DFT results

When Ba2 O6 Rh1 V1 (No. 225) is calculated with WC, the calculated band gap is 0.2 eV.

We ran OFR2 on As1 I1 Sn2 (No. 166) and found that its electronic density of states near the Fermi level (within about 0.2 eV) is 0.109 states/eV per atom.

When Co1 Fe2 Ir6 (No. 162) (+4.5% biaxial strain parallel to (0001)) is calculated with TM, the total magnetic moment per atom is 0.8 μ_B/atom.

When Zr4CuZn (P4/mmm) (on the lattice of Ti4CuZn) is calculated with DFT-HSE06, the electronic density of states near the Fermi level (within about 0.2 eV) is 0.651 states/eV per atom.

When CsCl-type ruthenium monosilicide (uniaxial strain ε = -3.6% along [111]) is calculated with DFT (LDA), the electronic density of states near the Fermi level (within about 0.2 eV) is 0.096 states/eV per atom.

We ran DFT-PBEsol on MgHf3C (Pm-3m) and found that its heat of formation is -0.3 eV per atom.

When CdMgZn3S2Te3 (Cm) is calculated with DFT-PBEsol, the effective mass of electrons is 0.12 m_e.

We ran PET-OMat-S (machine-learned potential) on ZrPt5As (P4/mmm) and found that its elastic tensor component C$_{44}$ is 48.80 GPa, its Poisson's ratio (Voigt–Reuss–Hill average) is 0.364, its longitudinal sound speed in the polycrystalline material is 3.970 km/s, its aggregate shear-wave velocity V$_{S}$ is 1.836 km/s and its θ$_{D}$^el is 239.8 K.

When Br4 Fr2 I1 Li3 (No. 8) is calculated with DD-RSH-CAM, the calculated band gap is 6.4 eV.

When Cl1 La1 O4 Sb2 (No. 123) is calculated with DFT-PBEsol, the heat of formation is -2.1 eV per atom.

We ran PBEsol+U+SOC on F6 Ga1 V1 (No. 148) and found that its calculated band gap is 2.3 eV.

When Ca2 Ru1 (No. 225) is calculated with DFT (LDA), the heat of formation is 0.4 eV per atom.

We ran DFT-r2SCAN on nickel monoaluminide (NiAl) (No. 198) (remark: without LO-TO splitting) and found that its top zone-centre optical mode is 402 cm⁻¹.

When Cd5 S1 Se2 Te2 (No. 1) is calculated with Stillinger-Weber (force field), the V/N is 29 Å3/atom.

When RbCsZn2P2 (P-3m1) is calculated with DFT-HSE06, the mass per unit volume is 4.114 g/cm3, the average distance from each atom to its closest neighbor is 2.816 angstrom, the cell length a is 4.122 angstrom, the c lattice constant is 11.28 angstrom and the ⟨d$_{NN}$⟩ (Cs site, 12-fold coordination) is 3.765 angstrom.

When Ga2 La1 Ni4 Y1 (No. 187) is calculated with SOGGA, the electronic density of states near the Fermi level (within about 0.2 eV) is 0.606 states/eV per atom.

We ran DFT-HSE06 on Mg1 Mn1 Pt2 (No. 47) (at 3 GPa) and found that its V/N is 15 Å3/atom.

We ran DFT-HSE06 on Ga2 Si1 Te1 (No. 122) (uniaxial strain ε = -1% along [001]) and found that its calculated direct gap E$_{g}$,dir is 1.538 eV.

We ran r2SCAN+D3(BJ)-ATM on Ca2 In2 S5 (No. 164) (+1.6% biaxial strain parallel to (0001)) and found that its strain energy per atom is 3.844 meV atom⁻¹ and its average in-plane stress (tensile positive) is 1.506 GPa.

When SrMgAuAg (R3m) is calculated with DFT (LDA), the electronic density of states near the Fermi level (within about 0.2 eV) is 0.458 states/eV per atom and the average band velocity magnitude at E$_{F}$ is 7.053 10⁵ m/s.

When Mg2 S1 Se2 Te1 Zn2 (No. 25) is calculated with DFT-r2SCAN, the average nearest-neighbor distance around Se (CN = 4) is 2.527 angstrom.

We ran DFT-PBEsol on Cl1 Te1 Y1 (No. 129) and found that its heat of formation is -1.8 eV per atom.

We ran EAM (force field) on Co3 Cu2 Ni1 Pt6 (No. 12) and found that its V/N is 13 Å3/atom.

We ran MACE-MPA-0 (machine-learned potential) on Li1 S1 Se1 Y1 (No. 160) and found that its min. optical phonon freq. at Γ (imag. as negative) is 124.2 cm⁻¹.

When Y2TeSe3 (P-4m2) is calculated with SevenNet-0 (machine-learned potential), the heat of formation is -1.5 eV per atom.

When Cu1 In1 Nb1 Ni1 (No. 216) (keeping the HfNiCuIn lattice) is calculated with SCAN+rVV10, the total magnetic moment per atom is 0.0 μ_B/atom.

When Ag2 Rh1 Ti1 (No. 139) (at 4.5 GPa) is calculated with HISS, the V/N is 15 Å3/atom.

We ran DFT-PBEsol on tungsten dioxide (WO$_{2}$) (No. 225) (at 15 GPa) and found that its V/N is 9 Å3/atom. As measured, WO2 (P21/c) at ambient pressure has a volume of 11.09 Å³/atom (diffraction).

When gray As (R-3m) (-2% uniaxial strain along [11-20]) is calculated with HSE06+D3(BJ) (remark: without LO-TO splitting), the top zone-centre optical mode is 268 cm⁻¹. As measured, As (R-3m) has a highest zone-centre phonon of 256 cm⁻¹ (at room temperature, by Raman spectroscopy, on a single crystal).

We ran optB88-vdW on Al4 Rh3 Ru1 (No. 47) and found that its V/N is 14 Å3/atom.

When Li1 Pd1 Si1 Y1 (No. 216) is calculated with SevenNet-0 (machine-learned potential), the G$_{H}$ is 10.13 GPa, the Young's modulus (Voigt–Reuss–Hill average) is 29.28 GPa, the elastic tensor component C$_{11}$ is 94.20 GPa, the elastic tensor component C$_{12}$ is 86.79 GPa, the elastic tensor component C$_{44}$ is 19.31 GPa and the Poisson's ratio (Voigt–Reuss–Hill average) is 0.445.

When Nb3 W4 (No. 139) is calculated with PET-OMat-S (machine-learned potential), the B$_{0}$ is 235 GPa.